First-principles data

formula  symmetry  system  experimental value  method  remark  result
antiperovskite AlLu3C  -  -  -  r2SCAN meta-GGA  -  mean atomic volume 21.0 Å³/atom
InSnAu2  Fm-3m  -  -  DFT (PBEsol)  -  ρ0λ along c 7.292 10⁻¹⁶ Ω m²
Cd3Hg3Se2Te4  Cm  +1.2% uniaxial strain along [010]  -  Stillinger-Weber (force field)  -  strain energy Es 0.768 meV/atom; σ_uniaxial (tensile > 0) 0.629 GPa
Pb2AlTaO6  R-3  -  -  DFT (PBEsol)  -  second-order elastic constant C13 114.2 GPa; second-order elastic constant C33 334.1 GPa; second-order elastic constant C44 90.28 GPa; ν (Hill average) 0.280; aggregate compressional wave velocity VP 5.643 km s⁻¹; transverse wave speed cT in a polycrystalline solid 3.121 km s⁻¹
SrRbSb  P4/nmm  -  -  r2SCAN meta-GGA  -  reciprocal of the direction-averaged inverse hole effective mass 1.022 m_e
NiPd2RuGe2  P-4m2  -  -  r2SCAN meta-GGA  -  lattice parameter a 3.677 Å; lattice constant c 6.390 Å; D_calc 9.952 g/cm3; ⟨dNN⟩ 2.427 Å; shortest Ru–neighbor distance in the first coordination shell 2.419 Å; longest Ru–X distance (X = first-shell neighbor) 2.600 Å
RuZn2Ga  P63/mmc  -  -  BLYP  -  density of electronic states g(E) within roughly 0.2 eV on either side of the Fermi level 0.442 states/eV per atom
AgBS2  I-42d  -  -  PET-OMat-S+D3(BJ) (machine-learned potential)  -  second-order elastic constant C11 143.8 GPa; second-order elastic constant C12 93.02 GPa; second-order elastic constant C13 83.63 GPa; second-order elastic constant C33 110.4 GPa; second-order elastic constant C44 -277.3 GPa; maximum zone-centre phonon frequency ω_max of the modelled cell 651.2 cm⁻¹
Y2SiMoO8  I-4  +1.2% biaxial strain in the (001) plane  -  r2SCAN meta-GGA  -  low-frequency dielectric constant 15.7
ZnRh2Ba2  R-3m  -  -  HSE06 hybrid DFT  without LO-TO splitting  highest Γ-point phonon frequency 203 cm⁻¹
Cd3Mg2S3Te2  R3m  uniaxial strain ∥ [11-20]: -1.6%  -  HSE06 hybrid DFT  without LO-TO splitting  highest Γ-point phonon frequency 370 cm⁻¹
Er2BiS2  I4/mmm  -  -  SevenNet-l3i5 (machine-learned potential)  doubtful: it relaxed to a cell whose proportions differ from the given one's by over 8%  second-order elastic constant C11 50.20 GPa; second-order elastic constant C12 60.50 GPa; second-order elastic constant C13 26.06 GPa; second-order elastic constant C33 117.8 GPa; second-order elastic constant C44 2.10 GPa
Al2Se5  I4/m  under biaxial strain of +1% in the (001) plane, other dimensions fixed  -  r2SCAN+D3(BJ)-ATM  -  strain energy Es 0.789 meV/atom; average in-plane stress (σxx + σyy)/2 (tensile > 0) 0.497 GPa
NiSrH6  R-3m  -  -  DFT (PBEsol)  -  low-frequency dielectric constant 14.3
SnLa4Ge3  Cm  -2% equibiaxial strain in (010)  -  DFT (PBEsol)  -  mean atomic volume 26.6 Å³/atom
strontium tin oxide (SrSnO3)  Cmcm  uniaxial strain ∥ [100]: -1.6%  unstrained SrSnO3 (Pnma): volume = 13.13 Å³/atom (diffraction)  DFT (PBEsol)  -  mean atomic volume 13.0 Å³/atom
VOCl2Br  C2/m  -  -  PET-OMAD-S+D3(BJ) (machine-learned potential)  -  mean atomic volume 19.8 Å³/atom
BeHg2ZnTe4  R3m  +2.4% biaxial strain in the (10-10) plane, other dimensions held  -  GW (G0W0@r2SCAN)  -  calculated VBM–CBM gap 0.55 eV
Mg2Cd4Se3STe2  C2  -  -  HSE06 hybrid DFT  -  heat of formation -0.89 eV atom⁻¹
SnCdRhRu  F-43m  at the lattice parameters of RuRhZnSn  -  DFT-LDA  -  density of electronic states g(E) within roughly 0.2 eV on either side of the Fermi level 0.317 states/eV per atom; avg. Fermi velocity vF 7.091 10⁵ m/s
AuPdCaP2  I-4m2  -  -  DFT (PBEsol)  -  mean atomic volume 17.3 Å³/atom
ZnCd2MgS4  Pm  -  -  OFR2  -  mean atomic volume 22.8 Å³/atom
Al2Cu3Ti  P4/mmm  -  -  r2SCAN meta-GGA  -  heat of formation -0.25 eV atom⁻¹
NbW  P4_2/mmc  at the lattice parameters of WMo  -  HSE06 hybrid DFT  -  calculated VBM–CBM gap 0.00 eV
CdGe2Br6  C2/m  -  -  DFT-LDA  without LO-TO splitting  highest Γ-point phonon frequency 203 cm⁻¹
Ag4Ti3  I4/mmm  -  -  r2SCAN meta-GGA  -  D_calc 8.077 g/cm3; ⟨dNN⟩ 2.792 Å; lattice parameter a 3.312 Å; lattice constant c 21.56 Å; mean radius of the first coordination shell around the silver site 2.923 Å
MoRuCu  I4mm  -  -  r2SCAN+SOC  -  density of electronic states g(E) within roughly 0.2 eV on either side of the Fermi level 0.881 states/eV per atom; avg. Fermi velocity vF 2.560 10⁵ m/s
Sn2Zn  C2/m  -  -  DFT (PBEsol)  -  density of electronic states g(E) within roughly 0.2 eV on either side of the Fermi level 0.474 states/eV per atom; avg. Fermi velocity vF 11.39 10⁵ m/s; directionally averaged bare plasma frequency 10.05 eV; direction-averaged resistivity scaling figure of merit (ρ0λ) 6.988 10⁻¹⁶ Ω m²
Ag3ScY2  P4/mmm  -  -  HSE06 hybrid DFT  -  calculated VBM–CBM gap 0.00 eV
Pd3AuW2  Pmm2  uniaxial strain ∥ [001]: +1.6%  -  CHGNet 0.3.0 (machine-learned potential)  without LO-TO splitting  highest Γ-point phonon frequency 161 cm⁻¹
SrMgHfPt2  I-4m2  -  -  r2SCAN meta-GGA  -  D_calc 10.06 g/cm3; ⟨dNN⟩ 2.828 Å; lattice parameter a 4.375 Å; lattice constant c 11.74 Å; mean bond length between the Hf site and its 4 nearest neighbours 2.688 Å
PdCs2S2  Immm  -  -  HSE06 hybrid DFT  -  calculated direct band gap 2.634 eV